First-principles data

- LaYAl2O6 in I-42m, -1.5% biaxial strain in the (001) plane, other dimensions held: HSE06@PBE theoretical smallest direct gap 5.365 eV
- AlBGaN3 in P3m1, no. 156, at 1.5 gigapascals: GLLB-SC theoretical smallest direct gap 4.971 eV
- Bi4SSb2Te8 in C2/m, no. 12: r2SCAN+rVV10 theoretical smallest direct gap 0.421 eV
- ReO3-type O3W, (001) biaxial strain, ε = +1%: PBE0@PBE theoretical smallest direct gap 3.745 eV [experiment: unstrained O3W (P21/c): smallest direct gap = 3.5 eV (direct optical gap, photoelectrochemical)]
- BaO6PbZr2 in Amm2, no. 38: PBE theoretical smallest direct gap 3.826 eV
- BGaP2 in P-4m2, no. 115: HSE06@PBE theoretical smallest direct gap 1.088 eV
- GaIn2N4Y in Pm, no. 6, at 1.5 gigapascals: GLLB-SC theoretical smallest direct gap 1.713 eV
- N2OSiZr in Cc, no. 9: HSEsol theoretical smallest direct gap 4.579 eV
- ordered Sn0.5Ge0.5Si2N4 in Pm, no. 6, uniaxial ε_[100] = +2.4%, ε_⊥ = 0: HSE06@PBE theoretical smallest direct gap 3.874 eV
- WZ InP: GW (G0W0@PBE) theoretical smallest direct gap 1.065 eV [experiment: InP (P63mc): band gap = 1.42 eV (nanostructure, 300 K, photoluminescence)]
- zinc blende OZn: HSE06@PBE theoretical smallest direct gap 2.397 eV [experiment: band gap = 3.27 eV (zinc blende)]
- HfPt2S6 in C2/m, no. 12: HSE06@PBE theoretical smallest direct gap 1.875 eV
- MgI2O6 in P21, +2.25% shear strain between [010] and [001]: HSE06@PBE theoretical smallest direct gap 4.873 eV
- GaAl2As3 in Imm2, +1% biaxial strain in the (001) plane: HSE06@PBE theoretical smallest direct gap 1.997 eV
- HfZrO4 in Cmmm, +1.5% biaxial strain in the (001) plane: HSE06 theoretical smallest direct gap 5.097 eV
- BaBiFS2 in P4/nmm, no. 129, with the lattice vectors of SrBiS2F: HSE06@PBE (remark: doubtful) theoretical smallest direct gap 1.212 eV
- Ba4O15PbTi5 in P4/mmm, no. 123: WC theoretical smallest direct gap 1.938 eV
- ordered Ge0.5Si0.5C in P-6m2, no. 187, at 8 gigapascals: LDA theoretical smallest direct gap 1.352 eV
- BiGeSbTe4, freestanding sheet: PBEsol theoretical smallest direct gap 0.527 eV
- AlInN3Y in P4mm, no. 99: revPBE (remark: doubtful: the gap is so narrow that the bands may be crossed or inverted) theoretical smallest direct gap 0.386 eV
- ordered WS1.5Se0.5 in P2/m, no. 10: HSE06 theoretical smallest direct gap 1.872 eV
- ScAlN2 in P4/mmm: GW (G0W0@PBEsol) theoretical smallest direct gap 1.845 eV
- vacancy-ordered double perovskite Cl6Cs2Pd, with the lattice vectors of Cs2PdBr6: PBEsol theoretical smallest direct gap 1.574 eV
- Co3Li2NbO8 in P6_3mc, no. 186: PBE (remark: doubtful) theoretical smallest direct gap 0.814 eV
- Br2Sn in Pnma, no. 62, (001) biaxial strain, ε = -1.2%: HSE06@PBE theoretical smallest direct gap 3.057 eV [experiment: unstrained Br2Sn (Pnma): band gap = 3.4 eV (powder, 300 K, diffuse reflectance)]
- cubic CsF3Pb in Pm-3m, no. 221: HSE06@PBE theoretical smallest direct gap 3.664 eV
- HfO6SiZn2 in R3, no. 146: PBE0@PBE theoretical smallest direct gap 6.161 eV
- SrAgOF in P4/nmm, at 8 GPa: HSE06@PBE theoretical smallest direct gap 1.772 eV
- 14H-CSi, uniaxial strain ε = +0.8% along [11-20]: PBEsol theoretical smallest direct gap 2.785 eV [experiment: unstrained CSi (3C, F-43m): smallest direct gap = 6.0 eV (298 K)]
- Hf3O8Sn in Cmmm, no. 65: HSE06@PBE theoretical smallest direct gap 3.832 eV
- cubic BaSnO3 in Pm-3m, +0.5% uniaxial strain along [111]: PBE0@PBE theoretical smallest direct gap 3.683 eV [experiment: unstrained BaSnO3 (cubic perovskite, Pm-3m): smallest direct gap = 3.5 eV (approximate)]
- Al2HfO6Sr in R32, no. 155: r2SCAN theoretical smallest direct gap 4.348 eV